LDA run on Ta3N5 (Cmcm), -1.5% uniaxial strain along [100] finished: computed band gap = 1.2 eV
HSE06 run on TaRb3Te4 (I-43m, #217) finished: computed band gap = 2.1 eV
HSE06 run on CoMnV6 (Cmmm, #65), biaxially strained by -0.75% in the (010) plane finished: computed band gap = 0.0 eV
r2SCAN run on SnSc3O2 (P63/mmc, #194) finished: computed band gap = 0.0 eV
rSCAN run on CdHg4Se2Te3 (R3m, #160) finished: computed band gap = 0.0 eV
WC run on Pb3CdS3Se (R3m, #160), same cell size and shape as MgPb3S3Se finished: computed band gap = 0.4 eV
TM run on AlZn3La12 (P4/mmm, #123) finished: computed band gap = 0.0 eV
HSE12s run on BiInSr2O2Te3 (Cm, #8) finished: computed band gap = 0.7 eV
rVV10 run on C3H3IO2 (Cmce, #64), under 2 GPa finished: computed band gap = 2.1 eV
HSE06 run on C4H7I2NSe2 (Cc, #9), same cell size and shape as C4H7I2NS2 finished: computed band gap = 3.1 eV
HSE06 run on CuAg (P4/mmm, #123) finished: computed band gap = 0.0 eV
MS-PBEl run on Ta3B4 (Immm, #71) finished: computed band gap = 0.0 eV
PBEsol+DMFT run on CoGa2 (Fddd) finished: computed band gap = 0.0 eV
HSE06 run on 4H-SiC finished: computed band gap = 3.2 eV; vs measured: band gap 3.2 eV (4H, indirect)
N12-SX run on NbScN2 (P63/mmc, #194) finished: computed band gap = 0.4 eV
r2SCAN run on PtRh3Y4 (P4/mmm, #123), biaxially strained by +1% in the (110) plane finished: computed band gap = 0.0 eV
HSE12 run on Bi3Sn2Au6Sb (Amm2, #38), -1.6% [001] uniaxial strain finished: computed band gap = 0.0 eV
HSE06 run on Cd3BePb2Se6 (P3m1, #156) finished: computed band gap = 1.4 eV
MVS run on IrGe (Pnma, #62) finished: computed band gap = 0.0 eV; vs measured: band gap 0 eV (a metal, no gap)
r2SCAN run on Sn2Nb (Fddd, #70), biaxially strained by +0.8% in the (001) plane finished: computed band gap = 0.0 eV; vs measured: unstrained Sn2Nb (Fddd): band gap 0 eV (a metal, no gap)
HSE06 run on Pd2AsTe (P-6m2, #187) finished: computed band gap = 0.0 eV
rev-vdW-DF2 run on Al2SSe2 (P-3m1, #164) finished: computed band gap = 0.5 eV
DD-PBE0 run on CaLiCl3 (Cmc21, #36), sheared by +2.25% between the [001] and [010] axes finished: computed band gap = 8.2 eV
LDA run on Co2CuIn (P4/mmm) finished: computed band gap = 0.0 eV
LDA run on SnCu4GeTe6 (Cm, #8), +1% [010] uniaxial strain finished: computed band gap = 0.0 eV
PBEsol run on PbSnCs2Se6 (P1, #1), (001) in-plane biaxial strain of +2%, no out-of-plane cell relaxation finished: computed band gap = 0.3 eV
HSE06 run on Ni3Fe8Mn (Pmmm, #47) finished: computed band gap = 0.0 eV
HSE06 run on In8P7Sb (P-4m2, #115), same cell size and shape as In8As7Sb finished: computed band gap = 0.6 eV
PBEsol run on Mn4Pt3 (R3, #146), under 10 GPa (remark: not the ground state; doubtful) finished: computed band gap = 0.0 eV
LDA run on V4ZrS10 (P-3m1), -2% biaxial strain in the (0001) plane finished: computed band gap = 0.0 eV
sX-LDA run on BiRhSe (P213, #198), biaxially strained by +3% in the (111) plane finished: computed band gap = 0.2 eV
PBEsol run on ScCoAlGa (Cmc21) finished: computed band gap = 0.0 eV